Calculated properties

| compound | space group | experiment | theory | bulk modulus [GPa] |
|---|---|---|---|---|
| cubic AlTb4Zn3 | No. 229 | - | r2SCAN | 65 |
| tetragonal BiNPr2 | No. 129 | - | r2SCAN | 64 |
| orthorhombic Cd11Sr3 | No. 71 | - | r2SCAN | 44 |
| monoclinic AsHS2 | No. 9 | - | r2SCAN | 11 |
| alpha-bismuth tantalate | - | - | r2SCAN+rVV10 | 110 |
| tetragonal FeMg5Rh6 | No. 123 | - | r2SCAN | 139 |
| monoclinic BiSb4Sc5 | No. 12 | - | r2SCAN | 69 |
| Cu2MgGeTe4 | I-42m | - | r2SCAN | 50 |
| cubic BeHg3Se4 | No. 215 | - | r2SCAN | 56 |
| orthorhombic Mg9Rh4Sc11 | No. 65 | - | r2SCAN | 63 |
| orthorhombic Cd2MgTe3 | No. 44 | - | r2SCAN+rVV10 | 41 |
| orthorhombic perovskite O3ScV | - | - | r2SCAN+U | 202 |
| monoclinic CdO3Zn2 | No. 9 | - | r2SCAN | 133 |
| monoclinic Ba11Bi14Cd8 | No. 12 | - | r2SCAN | 32 |
| Pr3SbTe2 | C2/m | - | r2SCAN+rVV10 | 61 |
| monoclinic CuPdRbSe5 | No. 11 | - | r2SCAN | 26 |
| rock salt lanthanum monosulfide | - | bulk modulus = 83 GPa (fcc) | r2SCAN | 85 |
| TiAs2 | Pnnm | - | r2SCAN | 113 |
| orthorhombic Ca2NiRhSn2 | No. 26 | - | r2SCAN | 75 |
| rhombohedral GeI2Sc2 | No. 166 | - | r2SCAN+rVV10 | 31 |
| rhombohedral AsBiHg | No. 160 | - | r2SCAN+rVV10 | 21 |
| tetragonal AuHf | No. 123 | - | r2SCAN | 156 |
| orthorhombic LiN4Ti3 | No. 65 | - | r2SCAN | 243 |
| CaCuO2 | P4/mmm | bulk modulus = 96 GPa | r2SCAN | 137 |
| tetragonal KO5Sr2Ta | No. 140 | - | r2SCAN | 53 |
| ZrNbO4F | P2221 | - | r2SCAN | 153 |
| orthorhombic AsHfTa | No. 62 | - | r2SCAN | 180 |
| tetragonal B2MnTa2 | No. 127 | - | r2SCAN | 257 |
| triclinic Ca5Ge3O11 | No. 2 | - | r2SCAN | 81 |
| tetragonal Rh2Ru | No. 139 | - | r2SCAN | 298 |
| orthorhombic Ba2Si3Zn | No. 69 | - | r2SCAN | 57 |
| La4Re6O19 | I23 | - | r2SCAN | 134 |